Calculated properties

Cd3STe2 (space group Imm2, no. 44), -3% biaxial strain parallel to (001); DD-RSH-CAM; calculated band gap Eg 1.5 eV
Sn4Ge7Si (space group P3m1); DFT-PBEsol; calculated band gap Eg 0.0 eV
Mo2PtS6 (space group C2/m, no. 12); rVV10; calculated band gap Eg 0.0 eV
Ti2NiAl3 (space group P3m1, no. 156); hybrid DFT (HSE06); calculated band gap Eg 0.0 eV
LiAlC (space group F-43m, no. 216); hybrid DFT (HSE06); calculated band gap Eg 1.6 eV
K2Cd2OSe2 (space group C2/m, no. 12), +3% biaxial strain parallel to (010); WC; calculated band gap Eg 1.1 eV
In2O3 (space group C2/m, no. 12), -1.5% [100] uniaxial strain; hybrid DFT (HSE06); calculated band gap Eg 2.2 eV [experimental value: unstrained In2O3 (bixbyite, Ia-3): band gap = 2.93 eV]
KCdPO4 (space group I-4, no. 82); r2SCAN0; calculated band gap Eg 6.1 eV
Rb2TlInO4 (space group P2/m, no. 10), -2% biaxial strain parallel to (010); r2SCAN0; calculated band gap Eg 3.5 eV
CoIn2 (space group P4/mmm, no. 123); BEEF-vdW; calculated band gap Eg 0.0 eV
Sc2AlN3 (space group Immm), at 4 GPa; hybrid DFT (HSE06); calculated band gap Eg 1.5 eV
Cd4SSe3 (space group P-4m2, no. 115); DFT (LDA); calculated band gap Eg 0.4 eV
PbGe3 (space group P-4m2, no. 115), at the lattice parameters of SnGe3; hybrid DFT (HSE06); calculated band gap Eg 0.0 eV
MgGeN2 (space group R3m); DFT (r2SCAN); calculated band gap Eg 0.7 eV [experimental value: MgGeN2 (Pna21): band gap = 4.28 eV (film, optical transmittance)]
Cs6OTe2 (space group Fm-3m, no. 225); hybrid DFT (HSE06); calculated band gap Eg 2.4 eV
In3AlN4 (space group Cm, no. 8), at the lattice parameters of Ga3AlN4; hybrid DFT (HSE06); calculated band gap Eg 0.7 eV
B2 CoFe (space group Pm-3m, no. 221); HISS; calculated band gap Eg 0.0 eV [experimental value: CoFe (phase not stated): band gap = 0 eV (metallic, no gap)]
ZnCu5 (space group P4/mmm, no. 123); DFT (r2SCAN); calculated band gap Eg 0.0 eV
MgSi2O5 (space group Cmcm, no. 63), at the lattice parameters of MgTi2O5; DD-RSH-CAM+SOC; calculated band gap Eg 6.3 eV
HgZn3SeTe3 (space group R3m, no. 160), under an applied pressure of 1 GPa; hybrid DFT (HSE06); calculated band gap Eg 0.7 eV
B1 MgSe, +3.6% [001] uniaxial strain; hybrid DFT (HSE06); calculated band gap Eg 2.4 eV [experimental value: unstrained MgSe (zinc blende, F-43m): band gap = 4.05 eV (300 K)]
TaPt (space group Cmcm), +1.5% biaxial strain in the (010) plane; DFT (LDA); calculated band gap Eg 0.0 eV [experimental value: unstrained TaPt (phase not stated): band gap = 0 eV (a metal, no gap)]
C2ClNO (space group P-1, no. 2), under an applied pressure of 3 GPa; HSE06+D3(BJ); calculated band gap Eg 4.6 eV
CdAlBiTe (space group R3m, no. 160); DFT (r2SCAN); calculated band gap Eg 0.4 eV